Calculated properties

## triclinic Hf3ZrTi2N6 (P-1, no. 2), +1.6% biaxial strain in the (001) plane
DFT (r2SCAN) results
lattice parameter a: 3.203 Å
b: 5.533 Å
cell length c: 8.258 Å
ρ: 9.906 g cm⁻³
average nearest-neighbor distance ⟨dNN⟩: 2.212 Å
minimum first-shell distance around N: 2.181 Å

## trigonal Ba3Ga3Si2VO14 (P321, no. 150)
SevenNet-0 (machine-learned potential) results
Voigt–Reuss–Hill shear modulus: 40.84 GPa
modulus of elasticity (Hill average): 106.9 GPa
stiffness matrix element C11: 138.6 GPa
stiffness matrix element C12: 66.62 GPa
stiffness matrix element C13: 68.65 GPa
stiffness matrix element C33: 152.1 GPa

## cubic TiGe2TaO6 (Fm-3m, no. 225)
DFT-PBEsol results
volume: 12.0 A^3/atom

## SnPt2S6, sheet
hybrid DFT (HSE06) results
IP: 6.80 eV

## cubic Rb2WBr6 (Fm-3m, no. 225)
rev-vdW-DF2 results
volume: 30.9 A^3/atom
lab value: volume = 32.06 Å³/atom (diffraction)

## monoclinic GeSi2N4 (P2_1/m, no. 11), +1% biaxial strain in the (010) plane
HSE06@PBE results
theoretical minimum vertical band gap: 5.131 eV

## tetragonal KAg2PS4 (I-42m, no. 121), +2% biaxial strain in the (100) plane
DFT-PBE results
electron effective mass: 0.24 m₀

## SnBiSbSe4 (R3m)
B3PW91 results
remark: doubtful: the step to a band edge, which was taken from another method's bands, may not hold here
theoretical band gap: 0.35 eV

## InAlN2 (P3m1)
DFT-PBE results
remark: doubtful: it includes the strain energy of another functional's geometry
enthalpy of formation: -0.50 eV per atom

## tetragonal YSc4AlN6 (P4mm, no. 99)
TPSS results
remark: doubtful: the average over energy may be far from the value at the Fermi level itself, and can even change the other way
density of states within about 0.4 eV of the Fermi energy: 0.031 states/eV per atom

## tetragonal Sr2TiSnO6 (P4/mmm, no. 123), at 4 GPa
MACE-MPA-0 (machine-learned potential) results
volume: 12.7 A^3/atom

## cubic LaFeO3 (Pm-3m), at 5 GPa
DFT-PBE results
remark: doubtful
highest spin moment of any atom: 2.416 μ_B
lab value: LaFeO3 (Pnma) at ambient pressure: ordered moment = 4.6 μB (for Fe)

## trigonal InB5As2Sb4 (P3m1, no. 156)
DFT-PBEsol results
enthalpy of formation: 0.32 eV per atom

## cubic Tl2SnCl6 (Fm-3m, no. 225)
PBE0@PBE results
theoretical minimum vertical band gap: 4.543 eV

## tetragonal KGaSe2 (I-42d, no. 122), +1.6% biaxial strain in the (001) plane
HSE06@PBE results
theoretical band gap: 2.46 eV

## rhombohedral RuWN2 (R-3m, no. 166)
AM05 results
density of states within about 0.2 eV of the Fermi energy: 0.587 states/eV per atom
⟨vF⟩: 5.503 10⁵ m/s